DFT results

Within r²SCAN, LiNbO2 (P63/mmc) is found to have a hole effective mass (harmonic mean over directions) of 0.661 m_0.
Within PBEsol, Au2RhY (I4/mmm, No. 139) is found to have a V/N of 17.6 Å^3/atom.
A Cu_{Fe} center in AlFe2Si (P4/mmm, No. 123) (1 in 16) was studied in HSE06, where its density of states N(E) averaged over approximately EF ± 0.4 eV equals 0.182 states/eV per atom.
Within HSE06, the (11-20) surface of RbLi2YCl6 (R-3) (9.7 Å film) is found to have a calculated energy band gap of 5.95 eV.
An As_{Te} center in AgCu2SbTe4 (I-42m, No. 121) (1 in 20) was studied in optB88-vdW, where its density of states N(E) averaged over approximately EF ± 0.4 eV equals 0.385 states/eV per atom.
Within PBEsol, Al3Fe4Mn (P4/mmm, No. 123) is found to have a lowest zone-center optical phonon frequency (negative if imaginary) of 132.9 1/cm.
The (110) surface of Nb2Ru3Al (P4/mmm) (8.7 Å film) was studied in HSE06, where its calculated energy band gap equals 0.00 eV.
GdKO3Pd (C2/m, No. 12) was studied in PBEsol, where its V/N equals 14.8 Å^3/atom. When it is measured, the volume is 15.04 Å³/atom (294 K, diffraction).
The (100) surface of BaAg2SiS2Te2 (C2) (14.2 Å film) was studied in HSE12s (remark: doubtful: the cells may differ in a second way, such as a distortion that only some of them made, so their differences needn't come from the stated change), where its EA equals 3.70 eV.
Ti substituting for In in In2GeSiO7 (Cm) (1 in 6) was studied in HSE06, where its calculated largest eigenvalue gap in the neighborhood of the Fermi level equals 3.406 eV, its calculated energy of the lowest unoccupied state relative to the highest occupied state equals 1.097 eV, its M_tot per cell equals 1 μB and its maximum local spin moment equals 0.724 μB.
The (100) facet of NPtScTi2 (I4/mcm, No. 140) (11.4 Å film) was studied in optB88-vdW, where its vacuum work function equals 3.14 eV.
A v_{Sb}^× center (4-fold site) in LaRh4Sb3Sr2 (P-4m2, No. 115) (30-atom cell) was studied in optB88-vdW, where its density of states N(E) averaged over approximately EF ± 0.4 eV equals 0.697 states/eV per atom.
Within MN12-SX, chalcopyrite MgSiP2 (I-42d) is found to have a calculated largest eigenvalue gap in the neighborhood of the Fermi level of 2.035 eV and a calculated energy of the lowest unoccupied state relative to the highest occupied state of 2.035 eV. In experiments on it, the band gap is 2.34 eV (chalcopyrite, UV-vis-NIR transmittance).
The (110) surface of Hf2MoPtSi2 (Pmn21) (9.7 Å film) was studied in r2SCAN+rVV10, where its γ_surf equals 2.61 J m⁻².
ilmenite CdSnO3 (R-3) was studied in optB86b-vdW, where its calculated largest eigenvalue gap in the neighborhood of the Fermi level equals 1.192 eV and its calculated energy of the lowest unoccupied state relative to the highest occupied state equals 1.192 eV. When CdSnO3 (R-3) is measured, the band gap is 3.07 eV (ilmenite).
Within HSE06, AgAuZr2 (I4/mmm, No. 139) is found to have a calculated energy band gap of 0.00 eV.
Within HISS, the (110) facet of InNb2Ru3 (P4/mmm, No. 123) (4.5 Å film) is found to have a density of states N(E) averaged over approximately EF ± 0.2 eV of 0.633 states/eV per atom.
A (100) film of ScAu8Ag2 (about 14 Å thick (on the ordered crystal's own axes), with Cu for the outermost Ag) was studied in r²SCAN (remark: doubtful), where its density of states N(E) averaged over approximately EF ± 0.2 eV equals 0.278 states/eV per atom.
Within r²SCAN, Ti5W (Cmmm) is found to have an E_form of 0.04 eV/atom.
Ge2TaZr2 (P4/mbm, No. 127) was studied in PET-OMAD-S (machine-learned potential), where its lowest zone-center optical phonon frequency (negative if imaginary) equals 90.11 1/cm.
VCr4Al (F-43m) was studied in PBEsol, where its density of states N(E) averaged over approximately EF ± 0.4 eV equals 0.610 states/eV per atom.
Within r2SCAN+SOC, Bi2InPd7Te2 (I4/mmm, No. 139) is found to have a density of states N(E) averaged over approximately EF ± 0.4 eV of 0.407 states/eV per atom.
The (100) facet of Pt3V (P21/m, No. 11) (9.4 Å film) was studied in r²SCAN, where its vacuum work function equals 5.36 eV.
A v_{Sb}^× center (site 1 of 2) in Sb3Se4 (R-3m, No. 166) (49-atom cell) was studied in HSE06+D3(BJ), where its density of states N(E) averaged over approximately EF ± 0.4 eV equals 0.268 states/eV per atom.
Within PBEsol, Rh3Sn (I4/mmm, No. 139) is found to have an E_form of -0.26 eV/atom.
A v_{Zn}^× center in LiRbSe2Zn (I-4m2, No. 119) (25-atom cell) was studied in PBEsol+D3(BJ) (remark: doubtful: the moment doesn't fit the electron count, so bands are partly filled on this k-mesh), where its M_tot per cell equals 1.781 μB and its maximum local spin moment equals 0.220 μB.
Within PBEsol, As2CuY (I4/mmm, No. 139) is found to have an E_form of -0.86 eV/atom.
CdSn5Te6 (C2/m, No. 12) was studied in BEEF-vdW (remark: doubtful: it includes the strain energy of another functional's geometry), where its E_form equals -0.28 eV/atom.
Within optPBE-vdW, the (10-10) facet of Al3NbRu6Ti2 (P-3m1, No. 164) (11.1 Å film) is found to have a density of states N(E) averaged over approximately EF ± 0.2 eV of 0.462 states/eV per atom.
A Pt_{Ru} center in La3Ru (Pnma, No. 62) (1 in 8) was studied in PBEsol, where its substitutional energy equals -1.62 eV.
La3Y5S8 (R-3m) was studied in vdW-DF2, where its density of states N(E) averaged over approximately EF ± 0.4 eV equals 0.523 states/eV per atom.
CaGaIr2Y (Imm2, No. 44) was studied in PET-OMAD-S (machine-learned potential), where its E_form equals -0.70 eV/atom.